Simulation summary

When MnNiTi2O6 in #146 is calculated with PBEsol+U, the net magnetic moment μ is 0.30 μ_B/atom. We ran DFT-PBEsol on NbVWSe8 in Cm and found that its average DOS within approximately ±0.4 eV of the Fermi level is 0.327 states/eV per atom. Measurements on MgGeO3 (C2/c) at ambient pressure find a volume of 10.88 Å³/atom (293 K, diffraction). When MgGeO3 in #99 (at 1.5 GPa) is calculated with PET-OMat-S+D3(BJ) (machine-learned potential), the volume is 11.3 Å3/atom. When Ti6ZnSn in #187 (ε_biax = +1% in the (11-20) plane) is calculated with PET-OMAD-S (machine-learned potential), the volume is 16.7 Å3/atom. When NbTi3O8 in #10 (ε_biax = +1% in the (010) plane) is calculated with DFT-r2SCAN, the cell length a is 4.712 Å, the unit cell dimension b is 2.955 Å, the lattice parameter c is 9.430 Å, the mass per unit volume is 4.610 g/cm^3, the mean nearest-neighbour (NN) spacing is 1.976 Å and the minimum first-shell distance around O is 1.939 Å. When MnCoPd3Pt3 in #25 is calculated with PW91, the average DOS within approximately ±0.2 eV of the Fermi level is 1.117 states/eV per atom, the electron spin polarization in an energy window around EF is -31.94 % and the largest local magnetic moment (spin contribution) is 3.886 μ_B. We ran DFT (LDA) on Pd4In5Ga3 in #215 (remark: doubtful: it includes the strain energy of another functional's geometry) and found that its enthalpy of formation is -0.36 eV/atom. When ZrWMo2N4 in #164 (ε_biax = -1% in the (11-20) plane) is calculated with DFT-PBE, the energy difference ΔE with respect to the unstrained lattice is 4.745 meV/atom and the average in-plane stress (σxx + σyy)/2 (tensile > 0) is -6.823 GPa.